With PBEsol, we obtain for antiperovskite Sc3InN (space group Pm-3m) a volume of 17.3 Å³/atom. Experiment gives it a volume of 17.60 Å³/atom (diffraction).

With SevenNet-l3i5 (machine-learned potential), we obtain for MgSnAl4O8 (space group C2/m) (remark: without LO-TO splitting) a highest zone-center phonon frequency of 650 cm-1.

With LDA, we obtain for Fe4SeTe3 (space group P4mm) (-1.5% uniaxial strain along [100]) a net magnetic moment of 1.11 μB/atom.

Calculations on ordered ZnS0.5Se0.5 (space group P-4m2) with LDA yield a lowest optical phonon at the zone centre (negative if imaginary) of 81.00 cm⁻¹.

Calculations on InCl (space group Cmcm) (+2.4% uniaxial strain along [010]) with PBEsol (remark: doubtful) yield a static dielectric constant of 47.3.

Calculations on MnCl2 (space group C2/m) (+1% uniaxial strain along [100]) with rev-vdW-DF2 yield a longest distance from Cl to its first shell of neighbours of 2.541 Å and a mean transverse strain of -0.283 %.

With EAM (force field), we obtain for C15b ZrNi5 (biaxially strained by -0.8% in the (111) plane) an energy relative to the unstrained cell of 1.275 meV/atom and a mean in-plane stress, positive in tension of -2.202 GPa.

With MACE-MPA-0 (machine-learned potential), we obtain for ordered Sn0.5Ge0.25Si0.25 (space group Pm) (uniaxial [001] strain of -3%, laterally clamped) an energy relative to the unstrained cell of 8.121 meV/atom and a uniaxial stress, positive in tension of -3.200 GPa.

With PBEsol+D3, we obtain for cubic perovskite cesium thallium trichloride (space group Fm-3m) (-1.5% strain applied along the [111] axis) a hole mass (harmonic mean over directions) of 0.493 m_e.

With PBE+D3(BJ), we obtain for LiCd2 (space group P6/mmm) a lowest optical phonon at the zone centre (negative if imaginary) of -32.72 cm⁻¹.

Calculations on MoP (space group P-6m2) (-0.8% uniaxial strain along [0001]) with PBEsol yield a density of states within about 0.2 eV of the Fermi level of 0.392 states/eV per atom, a mean Fermi velocity of 6.215 10⁵ m/s, an energy relative to the unstrained cell of 1.228 meV/atom and a uniaxial stress, positive in tension of -3.344 GPa.

Calculations on ordered Cd0.5Mg0.5S0.5Se0.5 (space group Pmm2) with MACE-MPA-0 (machine-learned potential) yield a shear modulus (Hill average) of 15.81 GPa, a Young's modulus (Hill average) of 42.67 GPa, a Poisson's ratio (Hill average) of 0.349, a longitudinal speed of sound in a polycrystal of 4.206 km/s, a transverse speed of sound in a polycrystal of 2.025 km/s and an elastic Debye temperature of 226.8 K.

With CHGNet 0.3.0 (machine-learned potential), we obtain for LaMnZn2 (space group P4/mmm) (-2% strain applied along the [100] axis) an energy relative to the unstrained cell of 0.702 meV/atom and a uniaxial stress, positive in tension of -0.555 GPa.

Calculations on NaMg4LaP4 (space group P2/m) with PET-OMat-S+D3(BJ) (machine-learned potential) yield a lowest optical phonon at the zone centre (negative if imaginary) of 106.5 cm⁻¹.

With PBEsol, we obtain for InBN2 (space group P3m1) (remark: without LO-TO splitting) a highest zone-center phonon frequency of 1136 cm-1.

Calculations on WSSe (space group P3m1) with PBE+D3(BJ) yield a volume of 18.6 Å³/atom.

With PET-OMAD-S+D3(BJ) (machine-learned potential), we obtain for antimony selenide (space group Pnma) a formation energy of -0.25 eV/atom. In experiments on it, the formation enthalpy is -127.7 kJ/mol, or -0.2647 eV/atom (298 K).

With rev-vdW-DF2, we obtain for GeSb2SeTe3 (space group Cm) (biaxially strained by -1% in the (010) plane) a longest distance from Te to its first shell of neighbours of 3.270 Å and a strain normal to the (010) plane of 0.584 %.

With PET-MAD-S 1.6 (machine-learned potential), we obtain for BaGa2H2 (space group P-3m1) (-3% strain applied along the [0001] axis) a lowest optical phonon at the zone centre (negative if imaginary) of 103.4 cm⁻¹.

Calculations on Ti2Ga6C (space group Fm-3m) with PET-OMat-S (machine-learned potential) yield a lowest optical phonon at the zone centre (negative if imaginary) of -185.3 cm⁻¹.

Calculations on CoCuNi (space group P3m1) (at the lattice parameters of CoPdNi) with optB88-vdW yield a net magnetic moment of 0.74 μB/atom.

Calculations on δ-hafnium dihydride with LDA yield a lowest optical phonon at the zone centre (negative if imaginary) of 1138 cm⁻¹.

With PBE, we obtain for TaNiSi2 (space group Pmn2_1) a density of states within about 0.2 eV of the Fermi level of 0.542 states/eV per atom.

With HSE06, we obtain for CdPb4Se5 (space group I-4m2) a theoretical band gap of 1.30 eV.